Computed values

## tetragonal rutile SnO2, Sc replacing Sn, sublattice concentration 1/8
rev-vdW-DF2 results
computed largest spacing between adjacent energy levels near the Fermi level: 1.595 eV
computed ε(lowest unoccupied) − ε(highest occupied): 0.000 eV
experiment: undoped SnO2 (rutile, P42/mnm): band gap = 3.7 eV (0 K)

## AgAlO2 (P63/mmc)
SCAN0 results
computed largest spacing between adjacent energy levels near the Fermi level: 3.998 eV
computed ε(lowest unoccupied) − ε(highest occupied): 3.998 eV
experiment: AgAlO2 (Pna21): band gap = 2.83 eV

## perovskite TiYO3 (No. 62), Si replacing O (4-fold site), sublattice concentration 1/24
r2SCAN meta-GGA results
computed largest spacing between adjacent energy levels near the Fermi level: 0.949 eV
computed ε(lowest unoccupied) − ε(highest occupied): 0.000 eV
experiment: undoped TiYO3 (perovskite, Pnma): band gap = 1.0 eV (Mott insulator)

## RbMnI3 (P63/mmc)
TASK results
computed largest spacing between adjacent energy levels near the Fermi level: 3.718 eV
computed ε(lowest unoccupied) − ε(highest occupied): 3.718 eV